Simulation summary

formula, space group, system, method, remark, result, measured
ScNi7, "P-6m2, #187", "Ni-site Zn (site 3 of 3), 1 out of 21", SOGGA, -, N(E) within ~0.4 eV of EF 1.325 states/eV per atom; degree of spin polarisation around EF -30.59 %; total magnetization of the cell 5.315 Bohr magnetons; largest on-site spin moment 0.403 Bohr magnetons, -
TiMnRuSn, F-43m, "Co substituting for Mn, 1 in 8", PBEsol, -, "a 6.140 Å; doped-site bond distance d_avg, averaged over the 8 nearest neighbours 2.664 Å; volumetric strain based on volume per atom -0.308 %", -
NbNi2Zn3, "P4/mmm, #123", "Ni-site Mn, 1 out of 8", PBEsol, doubtful, total magnetization of the cell 3.595 Bohr magnetons, -
HfOsAs, P31m, "neutral Os vacancy, 27-atom cell", PBEsol, -, N(E) within ~0.4 eV of EF 0.426 states/eV per atom, -
BaSeP2O8, "C2/m, #12", -, r2SCAN, -, average distance between P and its 4 nearest neighbours 1.541 Å, -
Ta2Al, I41/amd, "neutral N interstitial, 24-atom cell, Al-rich", r2SCAN+SOC, doubtful: it includes the strain energy of another functional's geometry, defect formation energy -1.56 eV, -
Cd2Hg2SeTe3, "Cm, #8", -, r2SCAN, -, a 7.918 Å; cell length b 4.586 Å; unit-cell parameter c 14.96 Å; D_calc 6.652 g cm⁻³; average distance from each atom to its closest neighbor 2.775 Å; average distance between Te and its 4 nearest neighbours 2.829 Å, -
indium(I) selenide(001) surface, "Cmcm, #63", 9.0-Å-thick slab, SOGGA, -, N(E) within ~0.2 eV of EF 0.361 states/eV per atom, -
IrRhNi2, "I-4m2, #119", "Ir-site Au, 1 out of 9", r2SCAN+rVV10, -, N(E) within ~0.4 eV of EF 1.302 states/eV per atom, -
manganese(II) oxide, "R-3m, #166", "neutral Mn vacancy defect, O-rich chemical potentials, 28 atoms per supercell, biaxial ε∥ = -3.6% in (0001)", LDA, doubtful: it includes the strain energy of another functional's geometry, defect formation energy -3.22 eV, -
Li2MgRuO4, "P2/m, #10", -, r2SCAN, -, a 5.046 Å; cell length b 3.041 Å; unit-cell parameter c 5.075 Å, -
Zr4Al, I4/m, "(110) surface, 14.9 Å film", PBEsol, -, specific surface energy 2.10 J m-2, -
KAsS3, P21, "neutral K vacancy, 30-atom cell, from the pure elements", PET-OMat-S (machine-learned potential), -, defect formation energy 2.84 eV, -
CsScS2(11-20) surface, "P63/mmc, #194", 9.6-Å-thick slab, r2SCAN+rVV10, -, ionization potential (IP) 4.19 eV, -
chalcopyrite cadmium silicon arsenide, -, "Cd-site Sn, 1 out of 8", HSE06, -, calculated maximum bandgap in the neighbourhood of the Fermi energy 0.336 eV; calculated energy separation between the highest filled and lowest empty states 0.000 eV; largest on-site spin moment 0.000 Bohr magnetons, "undoped CdSiAs2 (chalcopyrite, I-42d): band gap = 1.55 eV (298 K, direct)"
CdBe2Se3, "Cc, #9", -, MS0, -, average electron effective mass 0.24 m₀, -
EuRu2As2, -, "(101)-oriented film, ≈8 Å thick, As → P substitution at the outermost As sites", r2SCAN, -, work function φ 4.55 eV, -
Ta2V2GeSi, "P4mm, #99", "Ta-site Zr (next to 4 Ge and 1 Si), 1 out of 8", r2SCAN, -, N(E) within ~0.4 eV of EF 0.493 states/eV per atom, -
Ca4In2O, "I41/amd, #141", "Ca-site Mg (13-fold site), 1 out of 16", HSE06, -, substitution energy 0.71 eV, -
Ta4C2N(11-20) surface, "R-3m, #166", 6.2-Å-thick slab, PBEsol, -, N(E) within ~0.2 eV of EF 0.683 states/eV per atom, -
Ba3Zn2Sn2, "C2/m, #12", "Zn-site Al, 1 out of 8", r2SCAN, -, N(E) within ~0.4 eV of EF 0.577 states/eV per atom, -
PoBiBr, "P3m1, #156", -, HSE06+D3(BJ), doubtful: it includes the strain energy of another functional's geometry, E_f -0.55 eV/atom, -
Y2BiO2, "I4/mmm, #139", "Y-site Hf, 1 out of 10", AM05, -, N(E) within ~0.4 eV of EF 0.130 states/eV per atom, -
LaPdGaAl2(100) surface, "Imm2, #44", 8.6-Å-thick slab, optB88-vdW, -, N(E) within ~0.2 eV of EF 0.675 states/eV per atom, -
Sr2ZrTiO6, C2/m, "neutral Ti-on-Zr antisite, 40-atom cell", HSE06, -, calculated maximum bandgap in the neighbourhood of the Fermi energy 3.772 eV; calculated energy separation between the highest filled and lowest empty states 3.772 eV, -
Cu3InP2O8, C2/m, -, HSE06, -, volume per atom 11.6 Å³ per atom, -
ε-molybdenum trioxide, -, "Mo-site Se, 25% Se doping", DD-r2SCANH, -, calculated maximum bandgap in the neighbourhood of the Fermi energy 4.458 eV; calculated energy separation between the highest filled and lowest empty states 4.458 eV, "undoped MoO3 (orthorhombic, Pnma): band gap = 3.03 eV (powder, UV-vis diffuse reflectance)"
Zr5Ru4Cu(110) surface, "P4/mmm, #123", 9.1-Å-thick slab, r2SCAN+SOC, -, work function φ 4.20 eV, -
TaN, P-62m, "Ir substituting for Ta (6-fold site), 1 in 18", r2SCAN+rVV10, doubtful: it includes the strain energy of another functional's geometry, substitution energy 5.12 eV, -
Ga6NP5, P3m1, "neutral P vacancy (site 5 of 5), 48-atom cell", HSE06, -, largest on-site spin moment 0.077 Bohr magnetons, -
Ta3Nb3W2C4, "P3m1, #156", "Ta-site Zr (site 2 of 3), 1 out of 12", HSE06, -, substitution energy 0.08 eV, -
YScTaNbO8, P2, -, MACE-MPA-0 (machine-learned potential), -, Debye characteristic temperature from elastic data 416.1 K, -